First-principles data

At the GGA-PBEsol level, the mercury zinc telluride HgZn2Te3 (P63mc) shows a volume of 30.0 Å³ per atom. According to GGA-PBEsol, SiCO4 (Cc) has a volume of 10.5 Å³ per atom. At the PET-MAD-S 1.6 (machine-learned potential) level, the ruthenium silicide RuSi2 (Fm-3m) shows a volume of 14.8 Å³ per atom. At the GGA-PBEsol level, the iridium platinum germanide IrPtGe2 (Pmn21) (biaxial ε∥ = -1.6%, (001) plane) shows a volume of 15.5 Å³ per atom. According to GGA-PBEsol, WSiC2 (R3m) ([0001] axis strained uniaxially by +0.75%) has a volume of 11.6 Å³ per atom. At the PBE+D3(BJ) level, In3Ga4AlTe8 (P3m1) shows a volume of 31.8 Å³ per atom. At the GGA-PBE level, the Tm-Co-Al compound Tm3Co2Al6 (Pmmn) shows a volume of 18.1 Å³ per atom. At the SevenNet-0 (machine-learned potential) level, the potassium scandium titanium oxide KScTi2O6 (I-42m) shows a volume of 11.3 Å³ per atom. According to RPBE, Al3GaSb2As2 (Fmm2) has a volume of 27.5 Å³ per atom. At the PET-MAD-S 1.6 (machine-learned potential) level, beta-Ti3Au (Pm-3n) (biaxial ε∥ = +1.6%, (001) plane) shows a volume of 17.0 Å³ per atom. Experimentally, unstrained Ti3Au (Pm-3n) has a volume of 16.54 Å³/atom (diffraction). According to PET-OMat-S (machine-learned potential), ordered TiSi0.5Ge0.5 (P2/m) ([100] axis strained uniaxially by -1.2%) has a volume of 15.3 Å³ per atom. At the r²SCAN level, rutile SnO2 shows a volume of 12.1 Å³ per atom. Measurements on it find a volume of 11.92 Å³/atom (diffraction). At the MACE-MPA-0+D3(BJ) (machine-learned potential) level, α-LiGaO2 ([11-20] axis strained uniaxially by -1.2%) shows a volume of 8.7 Å³ per atom. In experiments on unstrained LiGaO2 (Pna21), the volume is 10.75 Å³/atom (diffraction). At the PET-OMat-S (machine-learned potential) level, the zirconium silver carbide Zr2AgC (P63/mmc) shows a volume of 17.4 Å³ per atom. According to GGA-PBEsol, ordered Ta3Ge0.5Si0.5 (Pm-3) (biaxial ε∥ = +1%, (110) plane) has a volume of 16.7 Å³ per atom. At the MACE-MPA-0 (machine-learned potential) level, NaLi2Te3 (P-62m) shows a volume of 29.2 Å³ per atom.